DFT results

Calculations on half-Heusler TiPtSn (No. 216) with GAM yield a volume of 20.6 Å³ per atom. In the lab, TiPtSn (F-43m) shows a volume of 19.48 Å³/atom (diffraction).
Calculations on Sc3InGaN5 (No. 160) with PET-OMAD-S (machine-learned potential) yield a volume of 11.1 Å³ per atom.
Calculations on HfNb3C2P2 (No. 156) with BEEF-vdW (remark: doubtful: it includes the strain energy of another functional's geometry) yield a formation energy of -0.91 eV per atom.
Calculations on Sr2LuAsO6 (No. 12) with DFT (r2SCAN) yield a volume of 12.6 Å³ per atom.
With DFT (LDA), we obtain for L12 Ni3Fe (No. 221) a magnetic moment of 1.14 μB per atom. Experimentally, it has a saturation moment per atom of 1.22 μB (single crystal, 300 K, atomically ordered, volume magnetization).
Calculations on Cs2TlVSe4 (No. 121) (uniaxial strain ε = -1.5% along [110]) with DFT (PBEsol) yield a theoretical smallest direct gap of 1.617 eV.
Calculations on BCT-zinc oxide (uniaxial strain ε = +2.4% along [001]) with B1WC yield a theoretical band gap of 2.25 eV. In experiments on unstrained ZnO (phase not stated), the band gap is 3.2 eV (near room temperature).
With MACE-MPA-0 (machine-learned potential), we obtain for BiAuF6 (Fm-3m) (remark: doubtful: the cell is unstable against strain in DFT) a bulk modulus of 64 GPa.
Calculations on Ru3Ga (Fm-3m) (on the lattice of Fe3Ga) with hybrid DFT (HSE06) yield a density of states within about 0.2 eV of the Fermi level of 0.899 states/eV per atom and a mean Fermi velocity of 2.322 10⁵ m/s.
Calculations on thortveitite-type lutetium pyrosilicate with AM05 yield a volume of 12.6 Å³ per atom. Experimentally, Lu2Si2O7 (C2/m) has a volume of 12.51 Å³/atom (293 K, diffraction).
Calculations on W3Ge2Si4 (No. 21) with hybrid DFT (HSE06) (remark: doubtful: the gap is so narrow that the bands may be inverted) yield a hole mass (harmonic mean over directions) of 0.448 m_e.
Calculations on Cs2TaSCl5 (No. 107) with DFT (PBEsol) (remark: without LO-TO splitting) yield a highest zone-center phonon of 461 cm⁻¹.
Calculations on Sr2ZrSnO6 (No. 12) with DFT (r2SCAN) yield a theoretical smallest direct gap of 4.715 eV.
With hybrid DFT (HSE06), we obtain for BAl4As4Sb (No. 119) (+3% [100]/[001] shear strain) a theoretical band gap of 0.97 eV.
Calculations on ordered MgS0.25Te0.75 (No. 160) with DFT (r2SCAN) yield a volume of 30.8 Å³ per atom.
Calculations on CsRbHgO2 (No. 107) with DFT (PBEsol) yield a long-wavelength refractive index (mean over directions) of 1.807 and a birefringence (extraordinary less ordinary index) of 0.246.
Calculations on CsRb2Br3 (No. 164) (at the lattice parameters of CsRb2Cl3) with N12 (remark: without LO-TO splitting) yield a highest zone-center phonon of 121 cm⁻¹.
With SOGGA, we obtain for In3GaPSb3 (No. 6) (+1.5% [001]/[010] shear strain) an energy relative to the unstrained cell of 0.506 meV/atom and a shear stress of 0.365 GPa.
With hybrid DFT (HSE06), we obtain for W3MoRu2 (P4/mmm) (on the lattice of Nb3MoRu2) a theoretical band gap of 0.00 eV.
With hybrid DFT (HSE06), we obtain for Rb2AsOF5 (No. 107) (+1% biaxial strain parallel to (110), zero out-of-plane strain) a theoretical band gap of 5.47 eV.
With rVV10, we obtain for MgLa2ZrO6 (No. 12) (remark: doubtful) a hole mass (harmonic mean over directions) of 2.054 m_e.
Calculations on BaMnWO6 (No. 149) (uniaxially strained by +2% along [11-20], zero transverse strain) with PBEsol+U yield a magnetic moment of 0.33 μB per atom.
Calculations on Sr2AgAuAsPO8 (No. 38) with hybrid DFT (HSE06) yield a bulk modulus of 89 GPa.
With hybrid DFT (HSE06), we obtain for MgZnSeTe (Cc) a theoretical band gap of 2.71 eV.